First-principles data

| crystal | space group | case | functional | remark | result | observed |
|---|---|---|---|---|---|---|
| chalcopyrite copper aluminum ditelluride | - | ε<sub>biax</sub> = +3% in the (001) plane | hybrid DFT (HSE06) | - | calculated minimum vertical band gap 2.029 eV; hole effective mass m<sub>h</sub>* harmonically averaged over directions 0.312 m0; strain energy per atom 9.608 meV per atom; avg. in-plane stress (+ = tension) 1.756 GPa | unstrained CuAlTe2 (I-42d): band gap = 2.06 eV (approximate) |
| Ni3Sn | P63/mmc | +3% uniaxial strain along [11-20], other dimensions held | DFT (r2SCAN) | - | DOS near E<sub>F</sub> (about ±0.2 eV) 0.620 states/eV per atom; strain energy per atom 9.107 meV per atom; stress along the uniaxial loading direction (positive for tension) 7.607 GPa | - |
| C<sub>52</sub>H<sub>32</sub>N<sub>6</sub> | P-1, triclinic | - | r2SCAN+D3(BJ) | doubtful: the cell isn't fully relaxed | calculated minimum vertical band gap 1.581 eV | - |
| Mg2TiO4 | I4/mmm | - | DFT (PBEsol) | - | volume 11.0 Å^3/atom | - |
| NbW<sub>2</sub>Pt<sub>2</sub>Al<sub>4</sub> | C222, orthorhombic | 2 GPa | MS2 | - | calculated VBM–CBM gap 0.00 eV | - |
| CsCl-type RhTi | - | - | DFT (PBEsol) | - | DOS near E<sub>F</sub> (about ±0.2 eV) 1.401 states/eV per atom; mean carrier speed at the Fermi energy 3.509 10⁵ m/s | - |
| CsCdBiBr<sub>6</sub> | P-31c, trigonal | - | DFT (PBEsol) | - | volume 40.5 Å^3/atom | - |
| HgI (mercurous iodide) | I4/mmm, tetragonal | 1 GPa | DFT (LDA) | - | effective mass of electrons 0.18 m0 | - |
| ordered K<sub>0.2</sub>Na<sub>0.8</sub>Cl | Immm, orthorhombic | - | hybrid DFT (HSE06) | - | elastic-constant Debye temperature T<sub>D</sub> 286.8 K | - |
| In<sub>2</sub>GaBAs<sub>4</sub> | I-42m, tetragonal | - | MS1 | - | volume 22.9 Å^3/atom | - |
| La4SnPTe2 | P2/m | - | DFT (LDA) | - | volume 31.2 Å^3/atom | - |
| LaSO | Cmce, orthorhombic | ε<sub>biax</sub> = -3.6% in the (010) plane | AM05 | - | calculated VBM–CBM gap 1.59 eV | LaSO (Cmce): optical gap = 2.56 eV (the onset of absorption within the sulphur pairs, at an unstated temperature, by diffuse reflectance, on a powder) |